According to MS2, fcc Ca (Fm3̄m, No. 225) has a longitudinal sound velocity of 4.52 km/s, a v_T of 2.55 km/s and a θ_D of 231 K. Measurements on it find a longitudinal speed of sound of 4.39 km/s, a transverse speed of sound of 2210 m/s (fcc (A1), 348 K) and a Debye temperature of 219 K.

At the PBEsol level, half-Heusler MnNiSb shows a longitudinal sound velocity of 5.06 km/s, a v_T of 2.64 km/s and a θ_D of 346 K. In the lab, it shows a Debye temperature of 312 K (bulk, from wave vector dependent scattering, inelastic neutron scattering).

At the rev-vdW-DF2 level, rock-salt AgBr (Fm-3m) shows a longitudinal sound velocity of 3.02 km/s, a v_T of 1.24 km/s and a θ_D of 143 K. When it is measured, the longitudinal speed of sound is 2.9 km/s and the Debye temperature is 150 K.

According to vdW-DF2, orpiment (As₂S₃) has a longitudinal sound velocity of 2.88 km/s, a v_T of 1.53 km/s and a θ_D of 150 K. Experimentally, As2S3 (amorphous) has a longitudinal speed of sound of 2.6 km/s (298 K), a transverse speed of sound of 1.49 km/s (290 K) and a Debye temperature of 450 K (calorimetric, glass, from Cp-T curves up to Tg, ±50 K, heat capacity curves).

At the PBE level, B2 BrTl shows a longitudinal sound velocity of 2.05 km/s, a v_T of 1.03 km/s and a θ_D of 105 K. Experimentally, BrTl (Pm-3m) has a longitudinal speed of sound of 2.13 km/s (298 K), a transverse speed of sound of 1.096 km/s (CsCl type, single crystal, 298 K, Hill average of single-crystal constants, ultrasonic pulse) and a Debye temperature of 115 K.

At the vdW-DF2 level, phenakite-type Li₂MoO₄ shows a longitudinal sound velocity of 4.95 km/s, a v_T of 2.56 km/s and a θ_D of 351 K.

At the optB86b-vdW level, kagome Fe₃Sn₂ shows a longitudinal sound velocity of 4.78 km/s, a v_T of 2.68 km/s and a θ_D of 353 K.

According to r2SCAN, GaSb-I has a longitudinal sound velocity of 4.25 km/s, a v_T of 2.51 km/s and a θ_D of 268 K. In the lab, it shows a longitudinal speed of sound of 4.26 km/s (298 K), a transverse speed of sound of 2.52 km/s and a Debye temperature of 266 K (zincblende, 300 K).

According to PBE+D3, A15 GeNb₃ (Pm3̄n, No. 223) has a longitudinal sound velocity of 5.65 km/s, a v_T of 2.81 km/s and a θ_D of 369 K. As measured, it has a longitudinal speed of sound of 5.78 km/s (300 K), a transverse speed of sound of 2.9 km/s (300 K) and a Debye temperature of 304 K (A15, calorimetric, low-temperature specific heat).

According to AM05, Ca3Al2Si3O12 (Ia-3d) has a longitudinal sound velocity of 9.02 km/s, a v_T of 5.29 km/s and a θ_D of 799 K. As measured, it has a longitudinal speed of sound of 9.31 km/s (grossular (garnet)), a transverse speed of sound of 5.498 km/s (295 K, Voigt-Reuss-Hill average of measured elastic constants) and a Debye temperature of 824 K (grossular garnet, 300 K).

At the AM05 level, α-CaF₂ shows a longitudinal sound velocity of 6.48 km/s, a v_T of 3.54 km/s and a θ_D of 490 K. As measured, it has a longitudinal speed of sound of 6.68 km/s (fluorite, isotropic polycrystal average), a transverse speed of sound of 3.66 km/s (fluorite, polycrystal) and a Debye temperature of 474 K (representative value).

According to rVV10, CrB-type BNb (Cmcm, No. 63) has a longitudinal sound velocity of 8.41 km/s, a v_T of 5.18 km/s and a θ_D of 749 K. In experiments on BNb (Cmcm), the Debye temperature is 566 K (0 K).

At the r2SCAN+D3 level, CsCl-type BrCs (Pm3̄m, No. 221) shows a longitudinal sound velocity of 2.61 km/s, a v_T of 1.51 km/s and a θ_D of 147 K. In the lab, it shows a longitudinal speed of sound of 2.478 km/s (CsCl type, single crystal, 298 K, Hill average of single-crystal constants, ultrasonic pulse), a transverse speed of sound of 1.393 km/s (CsCl structure, polycrystal, derived from elastic constants and density, VRH average) and a Debye temperature of 136.5 K (CsCl structure, 300 K, from elastic constants, Hill average of single-crystal constants).

According to rev-vdW-DF2, antifluorite Mg₂Pb has a longitudinal sound velocity of 3.61 km/s, a v_T of 2.15 km/s and a θ_D of 235 K. In experiments on Mg2Pb (Fm-3m), the Debye temperature is 244 K (300 K).

At the rVV10 level, Mo (Im-3m) shows a longitudinal sound velocity of 6.47 km/s, a v_T of 3.47 km/s and a θ_D of 456 K. When Mo (Im-3m) is measured, the longitudinal speed of sound is 6300 m/s (typical value), the transverse speed of sound is 3.35 km/s (polycrystal, 295 K) and the Debye temperature is 459 K.

According to optB88-vdW, rock-salt NaBr (Fm-3m) has a longitudinal sound velocity of 3.53 km/s, a v_T of 2.04 km/s and a θ_D of 224 K. Experiment gives it a longitudinal speed of sound of 3.33 km/s (NaCl structure, polycrystal, derived from elastic constants and density, VRH average), a transverse speed of sound of 1.912 km/s (NaCl structure, polycrystal, derived from elastic constants and density, VRH average) and a Debye temperature of 224 K (NaCl structure, from elastic constants, near 0 K).